NaBiO2 (C2/c): theory against experiment

### Volume
| source | value | notes |
|---|---|---|
| r2SCAN+D3 | 15.09 Å³/atom | calculated |
| r2SCAN+rVV10 | 15.12 Å³/atom | calculated |
| revPBE | 16.49 Å³/atom | calculated |
| PET-OMAD-S (machine-learned potential) | 15.25 Å³/atom | calculated |
| PET-OMAD-S+D3(BJ) (machine-learned potential) | 14.47 Å³/atom | calculated |
| DFT (LDA) | 14.35 Å³/atom | calculated |
| the RPA on the volume (on PBEsol's orbitals) | 15.41 Å³/atom | calculated |
| DFT-HSE06 | 15.84 Å³/atom | calculated |
| AM05 | 15.26 Å³/atom | calculated |
| DFT-PBE | 16.14 Å³/atom | calculated |
| SevenNet-l3i5 (machine-learned potential) | 15.98 Å³/atom | calculated |
| r2SCANh | 15.48 Å³/atom | calculated |
| DFT-r2SCAN | 15.51 Å³/atom | calculated |
| DFT-PBEsol | 15.21 Å³/atom | calculated |
| expt. | 15.60 Å³/atom | diffraction |